{"formula": "joegoldsteinite (MnCr2S4)", "xc": "PBE+U", "longitudinal sound speed cl [km s⁻¹]": 5.87, "speed of sound (shear) [km s⁻¹]": 3.00, "Debye temperature [K]": 370}
{"formula": "CoPS3", "sg": "C2/m, monoclinic", "xc": "PBE+D3", "longitudinal sound speed cl [km s⁻¹]": 4.71, "speed of sound (shear) [km s⁻¹]": 2.66, "Debye temperature [K]": 299}
{"formula": "orthorhombic Sb2Se3", "xc": "AM05", "longitudinal sound speed cl [km s⁻¹]": 2.30, "speed of sound (shear) [km s⁻¹]": 1.25, "Debye temperature [K]": 123, "experiment": "Debye temperature = 240 K (orthorhombic)"}
{"formula": "K2NiF4-type Sr2RuO4", "xc": "vdW-DF-cx", "longitudinal sound speed cl [km s⁻¹]": 6.32, "speed of sound (shear) [km s⁻¹]": 3.36, "Debye temperature [K]": 468, "experiment": "Debye temperature = 410 K (calorimetric, T^3 term of the specific heat)"}
{"formula": "La3Te4", "sg": "I-43d", "xc": "r2SCAN", "longitudinal sound speed cl [km s⁻¹]": 3.51, "speed of sound (shear) [km s⁻¹]": 1.79, "Debye temperature [K]": 187, "experiment": "Debye temperature = 205 K (calorimetric, low-temperature heat capacity)"}
{"formula": "cubic perovskite BaSnO3", "xc": "vdW-DF-cx", "longitudinal sound speed cl [km s⁻¹]": 6.26, "speed of sound (shear) [km s⁻¹]": 3.70, "Debye temperature [K]": 505, "experiment": "longitudinal speed of sound = 6150 m/s (cubic, single crystal, 298 K, flux-grown), transverse speed of sound = 3.814 km/s (polycrystal, 95% dense, ultrasonic pulse-echo), Debye temperature = 522 K (ceramic, from elastic constants, 95% dense, ultrasonic pulse-echo)"}
{"formula": "Cs2CuCl4", "sg": "Pnma, orthorhombic", "xc": "vdW-DF3-opt2", "longitudinal sound speed cl [km s⁻¹]": 2.56, "speed of sound (shear) [km s⁻¹]": 1.24, "Debye temperature [K]": 129}
{"formula": "CaMgSi", "sg": "Pnma, orthorhombic", "xc": "optB86b-vdW", "longitudinal sound speed cl [km s⁻¹]": 6.92, "speed of sound (shear) [km s⁻¹]": 4.30, "Debye temperature [K]": 499}
{"formula": "fcc Al", "xc": "revPBE+D3", "longitudinal sound speed cl [km s⁻¹]": 7.30, "speed of sound (shear) [km s⁻¹]": 3.94, "Debye temperature [K]": 525, "experiment": "longitudinal speed of sound = 6.4 km/s (plate (bulk) velocity), transverse speed of sound = 3109 m/s, or 3.109 km/s (polycrystal), Debye temperature = 420 K (approximate value)"}
{"formula": "EuO", "sg": "Fm-3m, cubic", "xc": "r2SCAN", "longitudinal sound speed cl [km s⁻¹]": 4.72, "speed of sound (shear) [km s⁻¹]": 2.74}
{"formula": "pyrochlore Nd2Zr2O7", "xc": "revTPSS", "longitudinal sound speed cl [km s⁻¹]": 6.75, "speed of sound (shear) [km s⁻¹]": 3.77, "Debye temperature [K]": 519, "experiment": "Debye temperature = 514 K (pyrochlore, powder, calorimetric, heat capacity)"}
{"formula": "half-Heusler TiNiSn", "xc": "r2SCAN", "longitudinal sound speed cl [km s⁻¹]": 5.73, "speed of sound (shear) [km s⁻¹]": 3.24}
{"formula": "tetragonal TlInTe2", "sg": "I4/mcm, tetragonal", "xc": "rev-vdW-DF2", "longitudinal sound speed cl [km s⁻¹]": 2.46, "speed of sound (shear) [km s⁻¹]": 1.41, "Debye temperature [K]": 145, "experiment": "Debye temperature = 148 K (TlSe type)"}
{"formula": "bcc Nb", "xc": "revPBE", "longitudinal sound speed cl [km s⁻¹]": 4.91, "speed of sound (shear) [km s⁻¹]": 1.81, "Debye temperature [K]": 225, "experiment": "longitudinal speed of sound = 5068 m/s (293 K), transverse speed of sound = 2092 m/s (293 K), Debye temperature = 275 K (bcc, 298 K)"}
{"formula": "cubic GaSb", "xc": "r²SCAN+rVV10", "longitudinal sound speed cl [km s⁻¹]": 4.28, "speed of sound (shear) [km s⁻¹]": 2.50, "Debye temperature [K]": 268, "experiment": "longitudinal speed of sound = 4.26 km/s (298 K), transverse speed of sound = 2.52 km/s, Debye temperature = 266.1 K (zincblende, from elastic constants, referred to 0 K)"}
{"formula": "cubic Mg2Si", "xc": "rVV10", "longitudinal sound speed cl [km s⁻¹]": 7.57, "speed of sound (shear) [km s⁻¹]": 4.77, "Debye temperature [K]": 563, "experiment": "Debye temperature = 578 K (from elastic constants, from measured elastic constants)"}